When unstrained CsBr (CsCl type, Pm-3m) is measured, the band gap is 7.3 eV (mostly low-temperature values). We ran evGW@r2SCAN on CsBr (cesium bromide) (space group Pm-3m, cubic) (on the lattice of TlBr) and found that its calculated E<sub>g</sub> is 7.7 eV.

When RuFe<sub>8</sub> (space group I4/mmm, tetragonal) is calculated with TM, the magnetization M is 1.0 Bohr magnetons per atom.

In experiments on unstrained BaGe4O9 (P3), the volume is 13.17 Å³/atom (diffraction). When BaGe<sub>4</sub>O<sub>9</sub> (barium tetragermanate) (space group P321, trigonal) (-0.8% biaxial strain in the (11-20) plane) is calculated with MACE-MPA-0 (machine-learned potential), the volume per atom is 14 A^3/atom.

We ran SevenNet-0+D3(BJ) (machine-learned potential) on CdInSbTe (space group R3m) and found that its E<sub>form</sub> is -0.2 eV per atom.

We ran r2SCAN+SOC on RhSn<sub>2</sub> (space group Cmce, orthorhombic) (-1% uniaxial strain along [100]) (remark: doubtful: the average over energy may be far from the value at the Fermi level itself, and can even change the other way) and found that its electronic density of states near the Fermi level (within about 0.4 eV) is 0.357 states/eV per atom.

We ran PBEsol on WPt<sub>4</sub>Ir<sub>3</sub> (space group I4/mmm, tetragonal) and found that its E<sub>form</sub> is -0.1 eV per atom.

When Mg<sub>3</sub>MoN<sub>4</sub> (space group Pmn2<sub>1</sub>, orthorhombic) (+1.5% biaxial strain in the (010) plane) is calculated with PBEsol, the electron effective mass m* is 2.31 m_e.

When ordered MgSnTe0.25S0.25Se1.5 (space group #8) is calculated with MACE-MPA-0 (machine-learned potential), the min. optical phonon freq. at Γ (imag. as negative) is 26.40 1/cm.

We ran HSE06+D3 on ScOI (scandium oxyiodide) (space group C2/m, monoclinic) and found that its calculated minimum vertical band gap is 3.354 eV.

When InScAl<sub>2</sub>N<sub>4</sub> (space group P3m1, trigonal) is calculated with MACE-MPA-0 (machine-learned potential), the elastic stiffness constant C<sub>11</sub> is 248.3 GPa, the elastic stiffness constant C<sub>12</sub> is 110.2 GPa, the elastic stiffness constant C<sub>13</sub> is 101.9 GPa, the elastic stiffness constant C<sub>33</sub> is 272.4 GPa and the elastic stiffness constant C<sub>44</sub> is -11.69 GPa.

We ran r2SCAN on Fe<sub>2</sub>V<sub>2</sub>O<sub>7</sub> (space group C2/c, monoclinic) and found that its magnetization M is 0.7 Bohr magnetons per atom.

When MgAuSb (space group P6<sub>3</sub>mc, hexagonal) is calculated with PBEsol, the electronic density of states near the Fermi level (within about 0.2 eV) is 0.228 states/eV per atom, the arithmetic mean of the Voigt and Reuss shear moduli is 16.88 GPa, the VRH-averaged elastic modulus E is 46.82 GPa, the elastic stiffness constant C<sub>11</sub> is 106.3 GPa, the elastic stiffness constant C<sub>12</sub> is 74.93 GPa and the elastic stiffness constant C<sub>13</sub> is 38.53 GPa.

We ran TASK on ZnHgSSe (space group P3m1) and found that its hole conductivity effective mass (directional harmonic mean) is 0.333 m_e.

We ran r2SCAN+rVV10 on HfPt<sub>2</sub>Se<sub>5</sub>Te (space group P3m1, trigonal) and found that its cell parameter a is 3.758 Å, its unit-cell parameter c is 17.19 Å, its ρ<sub>calc</sub> is 8.616 g cm⁻³, its ⟨d<sub>NN</sub>⟩ is 2.587 Å, its smallest first-neighbour distance of hafnium is 2.648 Å and its longest Hf bond length in the first coordination shell is 2.866 Å.

We ran PET-OMAD-S (machine-learned potential) on Cd<sub>4</sub>Ag<sub>4</sub>Bi<sub>3</sub>Sb (space group I4mm, tetragonal) and found that its min. optical phonon freq. at Γ (imag. as negative) is 24.01 1/cm.

We ran AK13 on CrGaB<sub>2</sub>O<sub>6</sub> (space group R-3, rhombohedral) (+1.5% uniaxial strain along [0001]) and found that its magnetization M is 0.3 Bohr magnetons per atom.

When NbGeC<sub>2</sub> (space group P3m1, trigonal) (-2% biaxial strain in the (0001) plane) is calculated with MACE-MPA-0 (machine-learned potential), the energy difference ΔE with respect to the unstrained lattice is 10.29 meV/atom and the average in-plane stress (σ<sub>xx</sub> + σ<sub>yy</sub>)/2 (tensile > 0) is -6.463 GPa.

When AlGa<sub>3</sub>Sn<sub>4</sub>S<sub>4</sub> (space group Pm, monoclinic) is calculated with rVV10, the E<sub>form</sub> is -0.4 eV per atom.

We ran HSE06+D3 on Rn (space group Im-3m, cubic) and found that its volume per atom is 77 A^3/atom.

When MgCdZn2O4 (space group Pm) (+1% biaxial strain in the (010) plane) is calculated with r2SCAN, the calculated E<sub>g</sub> is 1.2 eV.

We ran r2SCAN+D3(BJ) on C12H18Cd2Cl4N6Se2 (space group P-1) and found that its E<sub>form</sub> is -0.3 eV per atom.

We ran HSE06 on SrPtGe<sub>2</sub> (space group R-3m, rhombohedral) and found that its electronic density of states near the Fermi level (within about 0.2 eV) is 0.243 states/eV per atom and its mean Fermi speed is 8.938 10⁵ m/s.

When VNb<sub>2</sub>CN<sub>2</sub> (space group P-3m1, trigonal) (on the lattice of TaNb2CN2) is calculated with AM05, the electronic density of states near the Fermi level (within about 0.2 eV) is 0.678 states/eV per atom, the spin polarization P close to the Fermi level is 31.64 % and the maximum local spin moment is 1.164 μ_B.

We ran PBEsol on cubic CaVO<sub>3</sub> (space group Pm-3m, cubic) (remark: doubtful) and found that its optical reflectivity at a wavelength of 589 nm is 6.125 %, its real part of the complex refractive index at 589 nm is 1.649, its imaginary part of the refractive index at 589 nm is 0.095, its real part of the complex refractive index at 193 nm is 2.194 and its imaginary part of the refractive index at 193 nm is 0.955.